Simulation summary

Compound, Symmetry, System, expt., Method, Remark, Result
half-Heusler VFeSb, -, -, -, GGA-PBEsol, -, hole conductivity effective mass (directional harmonic mean) 1.063 m₀; Voigt–Reuss–Hill shear modulus 64.12 GPa; Young's modulus (Voigt–Reuss–Hill average) 171.8 GPa; single-crystal elastic constant C11 310.5 GPa; single-crystal elastic constant C12 112.7 GPa
Pd3Au2NiSn2, Pmm2, -, -, SevenNet-0 (machine-learned potential), -, lowest optical phonon frequency at Γ (imaginary shown as negative) 20.08 cm-1
Ta3VS10, "Amm2, #38", -, -, GGA-PBEsol, doubtful, hole conductivity effective mass (directional harmonic mean) 0.723 m₀
In2TeSe, -, "sheet, +2% uniaxial strain in its plane, at right angles to a shortest lattice vector", -, r²SCAN, doubtful, EA 4.17 eV
CsPbI3, "Pm-3m, #221", at 2 GPa, "CsPbI3 (Pnma) at ambient pressure: volume = 44.51 Å³/atom (295 K, diffraction)", LDA, -, atomic volume 42.5 Å³ per atom
ScBiFe2O6, "R3, #146", -, -, GGA-PBEsol, -, density of states within about 0.2 eV of the Fermi energy 0.510 states/eV per atom; spin polarisation in the vicinity of the Fermi level -99.84 %; largest atomic spin magnetic moment 3.536 Bohr magnetons
LaHg2, "P6/mmm, #191", -, -, GGA-PBEsol, -, density of states within about 0.2 eV of the Fermi energy 0.667 states/eV per atom; mean magnitude of the group velocity on the Fermi surface 5.649 10⁵ m/s
AlScSi2O7, "C2, #5", -, -, GGA-PBEsol, doubtful, hole conductivity effective mass (directional harmonic mean) 2.774 m₀
PtAl2, P-3m1, -, -, GGA-PBE, doubtful, mean magnitude of the group velocity on the Fermi surface 7.292 10⁵ m/s
RbGaO2, "Fd-3m, #227", at 5 GPa, -, HSE06@PBE, -, computed VBM–CBM gap 4.61 eV
ordered W0.5Mo0.5O3, -, "freestanding sheet, +2.4% in-plane biaxial strain", -, GGA-PBE, -, ΔE vs. the undeformed cell 17.18 meV/atom; mean in-plane stress (σ_xx + σ_yy)/2 (negative in compression) 6.502 N/m
Ni2Ge, P63/mmc, -, -, GGA-PBEsol, -, density of states within about 0.2 eV of the Fermi energy 0.599 states/eV per atom
WMoSe4, -, sheet, -, GGA-PBE, -, computed VBM–CBM gap 1.55 eV
Ca4PBiO, "I4mm, #107", -, -, MACE-MPA-0 (machine-learned potential), -, bulk modulus 46 GPa
ordered Ga0.5In0.5N, "R-3m, #166", "(0001)-plane biaxial strain: -3.6%, cell clamped out of plane", "Ga0.5In0.5N (alloy, wurtzite, P63mc): band gap = 1.75 eV (film, 295 K, optical absorption)", r2SCAN+rVV10, -, computed VBM–CBM gap 1.46 eV
ordered In0.5Ga0.5P, "Cm, #8", "uniaxially strained by +1.5% along [100], zero transverse strain", -, GGA-PBEsol, -, hole conductivity effective mass (directional harmonic mean) 0.160 m₀